Calculated properties

Sr4N2O (space group I4/mmm, no. 139)
functional: r2SCANh
calculated minimum direct band gap: 0.806 eV

In2Ga3P2As3 (space group Cm, no. 8), +1% biaxial strain in the (010) plane
functional: HSE06@PBE
calculated minimum direct band gap: 1.030 eV

m-Li2ZrO3
functional: PBE
calculated minimum direct band gap: 3.963 eV
observed: smallest direct gap 5.5 eV (powder, UV-vis diffuse reflectance)

GeSi3O8 (space group C2, no. 5), -1% uniaxial strain along [001]
functional: B3LYP
calculated minimum direct band gap: 6.943 eV